trigonal Al₃N₄Sc (P3m1), -1% biaxial strain in the (0001) plane by SevenNet-l3i5 (machine-learned potential) => mean atomic volume 11.5 Å³ per atom
orthorhombic Ca₃Pb₂Pd₆Sn (Immm) by optB88-vdW => mean atomic volume 20.6 Å³ per atom
tetragonal In₄Sr (I4/mmm) by r2SCAN+SOC => mean atomic volume 29.1 Å³ per atom
monoclinic Ca₂Cu₃Ga (Cm) by PET-OMat-S (machine-learned potential) => mean atomic volume 19.3 Å³ per atom
HfZnIn2 (P4/mmm) by WC => mean atomic volume 19.4 Å³ per atom
CaTe (Pm-3m), at 1.5 GPa by GGA-PBEsol => mean atomic volume 28.0 Å³ per atom; vs experimental value: CaTe (Fm-3m) at ambient pressure: volume = 31.93 Å³/atom (diffraction)
trigonal BaSi2 (P-3m1), +1.5% biaxial strain in the (10-10) plane by r²SCAN => mean atomic volume 26.1 Å³ per atom; vs experimental value: unstrained BaSi2 (P-3m1): volume = 25.20 Å³/atom (diffraction)
Mn5Ni (P-62m) by r²SCAN => mean atomic volume 10.3 Å³ per atom
orthorhombic Ca₂CdSe₂Te₂Zn (Pmm2) by r2SCAN+SOC => mean atomic volume 33.7 Å³ per atom
SrIn2PbCl6 (R3) by PET-MAD-S 1.6 (machine-learned potential) => mean atomic volume 33.8 Å³ per atom
Ca2Al2Se5 (P-3m1) by r2SCAN+D3(BJ) => mean atomic volume 25.6 Å³ per atom
monoclinic Ga₅InTe₄ (Cm) by GGA-PBEsol => mean atomic volume 24.9 Å³ per atom